First-principles data

Within r2SCAN+rVV10, RhLaGe [Pmmn, No. 59] is found to have a magnetic moment of 0.00 μB per atom. Rh₄As₂P₃Te₃ [P1, No. 1] was studied in r²SCAN, where its magnetic moment equals 0.00 μB per atom. Ru₂Nb₂Sb₂H [Cm, No. 8] (non-spin-polarized) was studied in r²SCAN, where its formation energy equals -0.30 eV per atom. Within r²SCAN, Be₂Cu₂Rh [Cmmm, No. 65] is found to have a formation energy of -0.32 eV per atom. Within HSE, Ba2PdO2Cl2 [I4/mmm] is found to have a theoretical band gap of 0.55 eV. Within GGA-PBEsol, PbIr₂Th₂ [Cmmm, No. 65] is found to have a formation energy of -0.73 eV per atom. Within HSE (33% exact exchange) defect and phase energies in mass action, GaAs grown in a hydrogen ambient (10^−2 bar, 750 °C, anion share 0.2) with Zn at a doping level of 10^18.1 cm⁻³ and given a post-growth anneal at 500 °C (remark: in holes, at the solubility limit) is found to have a log10 of the doping limit per cm³ of 19.42. Within r²SCAN, GaMgCuCl₆ [Cc, No. 9] is found to have a theoretical band gap of 2.45 eV. Within r²SCAN, the (211) face of Sn₂Rh [I4/mcm, No. 140] is found to have a surface energy of 0.91 J/m². Within an optimally tuned hybrid (PBE-based), magnesium pyrovanadate [P-1, No. 2] is found to have a theoretical excess of the least direct gap over the band gap, by the optimally tuned hybrid of 0.02 eV, a tuned share of exact exchange at short range of 22.8 % and a spread of the Wannier function that it's tuned on of 1.00 Å². Within r2SCAN+rVV10, the (0001) surface of RbTa2PS2 [P63/mmc] (another cut) is found to have a surface energy of 1.36 J/m². LaCsO₂ [P-3m1, No. 164] was studied in r²SCAN, where its volume equals 22.6 Å³ per atom. Within HSE06+D3, PbAsO3Cl [R-3] is found to have a magnetic moment of 0.00 μB per atom. PtRe [Pmma, No. 51] was studied in GGA-PBE, where its theoretical band gap equals 0.00 eV. Within r²SCAN, Y₂BrF₅ [P2₁/c, No. 14] is found to have a Young's modulus of 48 GPa. Within r²SCAN, ScOF [Pca21] is found to have a density of 3.95 g/cm³, an energy above competing phases of 17 meV/atom and a cohesive energy of 6.64 eV/atom. The (100) face of BePt [P4/mmm, No. 123] was studied in GGA-PBE, where its surface energy equals 1.82 J/m². Within r2SCAN, GaSb, doped with 10^19 cm⁻³ Be, grown at 500 °C with anion share 0.6 is found to have a log10 of the holes per cm³ of 19.00, an acceptor level of 0.00997 eV and a supersaturation of -0.476 eV. NaCa4HO4 [I4/m] was studied in r2SCAN+rVV10, where its formation energy equals -2.63 eV per atom. Sc16Sn4O19F18 [P1] was studied in HSE06+D3, where its magnetic moment equals 0.00 μB per atom. Within GGA-PBE, Cu with 0.12% In, 60 nm grains and Σ5(100) twist boundaries is found to have an activation energy of the metal in the covered boundary of 1.04 eV and a segregation energy of -0.752 eV. The (10-11) face of RhLa [P6₃/mmc, No. 194] was studied in GGA-PBE, where its surface energy equals 0.98 J/m². MnCoSbO₆ [C2, No. 5] was studied in r2SCAN+U, where its magnetic moment equals 0.00 μB per atom. Experimentally, TaO(PO4) (P21/c) has a volume of 14.08 Å³/atom (diffraction). Within r²SCAN, tantalum oxyphosphate [Cc, No. 9] is found to have a volume of 12.7 Å³ per atom. Within RPBE, the (110) face of Sr₂Sb [I4/mmm, No. 139] is found to have an adsorption energy of whole NH3 in RPBE of -0.69 eV. AuLa₂Si [Amm2, No. 38] was studied in r²SCAN, where its density equals 7.64 g/cm³, its cohesive energy equals 4.81 eV/atom and its states at Fermi level equals 0.835 per eV per atom. The (101) face of Nb₅SiSb₂ [I4/mcm, No. 140] was studied in r²SCAN, where its surface energy equals 1.61 J/m². Within GGA-PBE, AuPt₄Ba₄Cs [Cm, No. 8] is found to have a magnetic moment of 0.00 μB per atom. BaLi₂I₄ [Cccm, No. 66] was studied in r2SCAN+rVV10, where its magnetic moment equals 0.00 μB per atom. Within r2SCAN, 4H-SiC, doped with 10^20.1 cm⁻³ Al, grown at 2200 °C with anion share 0 (remark: in holes, at the solubility limit) is found to have a log10 of the doping limit per cm³ of 20.46. PdY₂Ca [Pnma, No. 62] was studied in r²SCAN, where its density equals 4.62 g/cm³, its energy above competing phases equals 52 meV/atom, its cohesive energy equals 4.03 eV/atom and its states at Fermi level equals 0.79 per eV per atom. Within r2SCAN+rVV10, Zr₁₂P₁₃Se₁₁ [Pmm2, No. 25] is found to have a shear modulus of 51 GPa and a Young's modulus of 130 GPa.